formula; space group; system; experimental value; method; remark; result
SnWO₅; #31; under uniaxial strain of -2.4% in the [001] direction; -; PBE; -; hole mass (harmonic mean over directions) 3.171 m_e
GeSi3O8; Cmmm; -; -; PBE0; doubtful: it includes the strain energy of another functional's geometry; energy relative to the Immm order -2.766 meV/atom
ordered Zn₀.₇₅Hg₀.₂₅Se; #6; (010) biaxial strain, ε = -1%; -; PBEsol; -; "longest distance from Se to its first shell of neighbours 2.618 Å; strain normal to the (010) plane 0.982 %"
Ba2FeNbO6; I4/mmm; -; -; PBEsol; -; largest spin moment on one atom 3.789 μB
ordered Ta₀.₅Nb₀.₅P; #44; -; -; PBE; -; volume 16.0 Å³/atom
β-HGaO₂; #31; (001) biaxial strain, ε = -1%; HGaO2 (Pnma): band gap = 4.9 eV (nanostructure, UV-vis absorption); WC; -; theoretical smallest direct gap 3.526 eV
WVC₂; #25; -; -; PET-MAD-S 1.6 (machine-learned potential); -; lowest optical phonon at the zone centre (negative if imaginary) 227.4 cm⁻¹
ordered K₀.₅Li₀.₅HS; #115; at 8 gigapascals; -; PBEsol; -; lowest optical phonon at the zone centre (negative if imaginary) -383.5 cm⁻¹